First-principles data

K2ZnSnSeTe3 (Cm, no. 8) | MACE-MPA-0 (machine-learned potential) | volume: 36.9 Å3/atom
Cd2SeTe (Pmn21, no. 31) | TPSS | volume: 32.8 Å3/atom
NaSr2AcTe2Se2 (P2/m, no. 10), uniaxial [010] strain of +1% | PET-OMat-S (machine-learned potential) | volume: 34.3 Å3/atom
TaNi3 (Pm-3m, no. 221) | OFR2 | volume: 12.0 Å3/atom [measured: TaNi3 (Pmmn): volume 12.22 Å³/atom (diffraction)]
thortveitite (Sc2Si2O7) (C2/m), at 12 GPa | r2SCAN | volume: 10.8 Å3/atom [measured: Sc2Si2O7 (C2/m) at ambient pressure: volume 11.47 Å³/atom (diffraction)]
chromium ditelluride (Pa-3, no. 205) | SevenNet-l3i5 (machine-learned potential) | volume: 25.0 Å3/atom
Hf2Sn2Te5S3 (P1) | rVV10 | volume: 30.9 Å3/atom
Nb2PdSi2 (Immm, no. 71), uniaxial [100] strain of -1.5% | r2SCAN-L | volume: 15.2 Å3/atom
VB3 (R-3m) | PET-MAD-S 1.6 (machine-learned potential) | volume: 8.4 Å3/atom
Pb3TeO4I2 (Amm2, no. 38) | SevenNet-0 (machine-learned potential) | volume: 23.6 Å3/atom
TaSc2Ru3 (P4/mmm, no. 123) | HSE06 | volume: 16.0 Å3/atom
ZrNiSi (P63mc, no. 186) | r2SCAN | volume: 15.2 Å3/atom
Mg2Zr3In3 (C222, no. 21) | HSE06 | volume: 22.4 Å3/atom
Y4GaPS2 (P2/m) | PBEsol | volume: 21.8 Å3/atom
Al4NP2As (R3m, no. 160), at 6 GPa | GFN1-xTB (tight binding) | volume: 17.9 Å3/atom
Hf2CCd (R3m, no. 160) | vdW-DF3-opt1 | volume: 17.1 Å3/atom
KGaTe2 (I-42d, no. 122) | PBEsol+U | volume: 35.3 Å3/atom
V2Se (P4/nmm, no. 129) | r2SCAN+D3(BJ) | volume: 15.5 Å3/atom
Ga3AlPSb3 (Amm2) | PET-OMat-S (machine-learned potential) | volume: 27.8 Å3/atom
LuGeS (P4/nmm, no. 129) | AM05+U | volume: 19.1 Å3/atom
MoPt (P4/mmm, no. 123) | HISS | volume: 14.8 Å3/atom
MoRu2 (I4/mmm, no. 139) | PBEsol | volume: 14.1 Å3/atom
Zr5W (C2/m, no. 12) | r2SCAN | volume: 21.9 Å3/atom
TiSiC2 (P-4m2, no. 115), at 10 GPa | r2SCAN | volume: 11.2 Å3/atom